Simulation summary

Compound; Space group; System; Functional; Calculated band gap [eV]; experiment
tetragonal Ni1 Si2 Ti1; #129; (101)-oriented surface, 9.8 Å thin film; HSE; 0.00; -
orthorhombic Ga2 La1 Zn5; #71; (100)-oriented surface, 10.1 Å thin film; HSE; 0.00; -
hexagonal Ge1 Nb1 Ru1; #187; (11-20)-oriented surface, 4.2 Å thin film; HSE12; 0.00; -
monoclinic F8 Sr1 Y2; #5; (001)-oriented surface, 5.1 Å thin film; HSE12; 9.12; -
Bi1 Pd4 Pt1; -; film with its surfaces parallel to the (010) planes, roughly 8 angstroms thick, using the ordered phase's crystallographic axes, outermost palladium atoms replaced by nickel; HSE; 0.00; -
cubic Al1 Y3; #221; -; LDA (VWN); 0.00; -
orthorhombic Al1 N5 Sc3 Y1; #44; -; HSE; 1.29; -
F3 Ir2 O2; -; film with its surfaces parallel to the (001) planes, roughly 11 angstroms thick, using the ordered phase's crystallographic axes, outermost fluorine atoms replaced by chlorine; r²SCAN; 0.00; -
cubic Mg1 Pt1 Rh1 Sc1; #216; (110)-oriented surface, 4.5 Å thin film; MS-B86bl; 0.00; -
cubic Al1 Mo1 Ti1 W1; #216; (110)-oriented surface, 4.4 Å thin film; PBEsol+DMFT; 0.00; -
La2PtAl; R3m; -; HSE; 0.00; -
rhombohedral Al1 Ga2 Ni4 Y1; #166; (10-10)-oriented surface, 5.8 Å thin film; r²SCAN; 0.00; -
monoclinic Al2 Ga4 S3 Te3; #8; -; HSE06+D3; 2.35; -
monoclinic Ag2 Hg1 S3 Se1 Si1; #8; (010)-oriented surface, 3.9 Å thin film; WC; 0.54; -
monoclinic HfO2; P21/c; (110) surface, 10.8 Å film; HSE; 5.28; bulk HfO2 (monoclinic, P21/c): band gap 5.31 eV (powder, 300 K, diffuse reflectance)
orthorhombic Ag1 O2 Rb1; #63; (100)-oriented surface, 11.6 Å thin film; r²SCAN+rVV10; 0.83; -